First-principles data

LaZnPN (R3m)
functional: PBEsol
min. optical phonon freq. at Γ (imag. as negative): 89.18 cm-1
300 K lattice-scattering resistivity in the basal plane: 64.71 μΩ cm
phonon resistivity ρph parallel to c at T = 300 K: 87.78 μΩ cm
electron-phonon coupling constant λ: 0.692
electron mean free path λ (300 K): 2.469 nm

Ca2Co3Cu (R-3m)
functional: PBEsol
V/N: 15.1 Å³/atom

Hf4GaP (I422)
functional: PBEsol
C33: 275.2 GPa
C44: 115.9 GPa
orientationally averaged unscreened plasma frequency: 3.404 eV
intraband plasma energy for polarisation parallel to the basal plane: 2.808 eV
ωp ∥ c: 4.359 eV
directionally averaged resistivity–mean free path product: 18.87 10⁻¹⁶ Ω m²

PbSi3 (P-6m2)
functional: rMS-RPBEl
density of states within about 0.2 eV of the Fermi energy: 0.166 states/eV per atom

CaLa2Mg (P4/mmm)
functional: LDA
density of states within about 0.2 eV of the Fermi energy: 0.969 states/eV per atom
mean magnitude of the group velocity on the Fermi surface: 2.804 10⁵ m/s

Ga3AlN3As (P3m1)
functional: HSE06
density of states within about 0.2 eV of the Fermi energy: 0.045 states/eV per atom

Pd5AgSe (P4/mmm)
functional: LDA
calculated band gap: 0.00 eV

CaZrN2 (R-3m), biaxially strained by -0.5% in the (0001) plane
functional: AM05
E_strained − E_unstrained: 0.978 meV atom⁻¹
average in-plane stress (σxx + σyy)/2 (tensile > 0): -2.183 GPa

CaYPt4Ga2 (P-6m2)
functional: r2SCAN
calculated density: 11.51 g/cc
mean nearest-neighbour (NN) spacing: 2.693 Å
lattice parameter a: 4.340 Å
unit cell dimension c: 9.272 Å
⟨d⟩ from the Ga site to its 6 NNs: 2.608 Å

Nb5Ru (P4/mmm), uniaxial strain ε = +1.6% along [100]
functional: PBEsol
remark: without LO-TO splitting
highest phonon wavenumber at q = 0 (without LO–TO splitting): 248 cm-1

BaSrCuO2Se (I4/mmm), +1.5% biaxial strain in the (001) plane
functional: r²SCAN+SOC
V/N: 19.5 Å³/atom

HfAlSi (Fdd2)
functional: SOGGA
V/N: 16.8 Å³/atom

Sr2AuBiO6 (C2/m)
functional: TASK
calculated minimum direct band gap: 2.037 eV

Sr2PtAl (Amm2)
functional: HSE06
calculated band gap: 0.00 eV

Sn (P21/m)
functional: BLYP
calculated band gap: 0.00 eV
lab value: Sn (α (gray tin)): band gap 0.0 eV

BaB2GeO6 (R-3)
functional: MACE-MPA-0 (machine-learned potential)
min. optical phonon freq. at Γ (imag. as negative): 98.41 cm-1

Ni7Ag (Fm-3m)
functional: optB88-vdW
V/N: 11.7 Å³/atom

Sc2Cu3Zn (P-3m1)
functional: r2SCAN
formation energy: -0.25 eV/atom

YWN3 (R3c), at 2.5 GPa
functional: PBEsol
V/N: 11.8 Å³/atom

Ga5BP6 (Pmm2)
functional: PBEsol
bulk modulus B: 93 GPa

Ba3HfZrTiO9 (P3m1), biaxially strained by +2% in the (0001) plane
functional: PET-OMat-S+D3(BJ) (machine-learned potential)
remark: without LO-TO splitting
highest phonon wavenumber at q = 0 (without LO–TO splitting): 742 cm-1

Cs2TiIBr4Cl (I4mm)
functional: HSE06
remark: doubtful: it includes the strain energy of another functional's geometry
ΔH_mix relative to Cs2TiBr4Cl2 (I4/mmm) and Cs2TiI2Br4 (I4/mmm): 1.684 meV atom⁻¹

CaFeOS (P21)
functional: r2SCAN
V/N: 17.5 Å³/atom
lab value: CaFeOS (P63mc): volume 17.29 Å³/atom (293 K, diffraction)

HfMoGe2 (R-3m)
functional: PBEsol
density of states within about 0.2 eV of the Fermi energy: 0.592 states/eV per atom
mean magnitude of the group velocity on the Fermi surface: 3.057 10⁵ m/s
isotropic shear modulus μ (Hill approximation): 48.80 GPa
E_VRH: 131.9 GPa
C11: 215.1 GPa
C12: 99.41 GPa

AlB2P2As (I-4m2), biaxially strained by +2% in the (001) plane
functional: SevenNet-l3i5 (machine-learned potential)
E_strained − E_unstrained: 7.294 meV atom⁻¹
average in-plane stress (σxx + σyy)/2 (tensile > 0): 3.897 GPa

Be2Si2P3As (C2)
functional: mTASK
electron effective mass: 0.33 mₑ

HfAu4 (I4/m)
functional: HSE06
V/N: 17.8 Å³/atom

TiTa2Sb (Ama2)
functional: PET-OMat-S (machine-learned potential)
isotropic shear modulus μ (Hill approximation): 55.87 GPa
E_VRH: 149.3 GPa
Voigt-Reuss-Hill Poisson ratio ν_VRH: 0.336
longitudinal wave velocity of the polycrystalline aggregate: 4.353 km s⁻¹
S-wave velocity of the polycrystalline material: 2.162 km s⁻¹
Debye temperature from elastic constants: 273.3 K

CaFe2I6 (C2/m), lattice parameters set to PbFe2I6 values
functional: BEEF-vdW
highest spin magnetic moment among all atomic sites: 3.416 μ_B

Nb2Mo2CN3 (P3m1)
functional: optPBE-vdW
remark: doubtful: it includes the strain energy of another functional's geometry
formation energy: -0.72 eV/atom

Cu2HgSnS4 (I-42m), uniaxial strain ε = -1% along [110]
functional: r2SCAN
average lateral strain: 0.335 %

SrPdCuGe2 (I-4m2), at 4 GPa
functional: r2SCAN
ΔV/V0: -4.224 %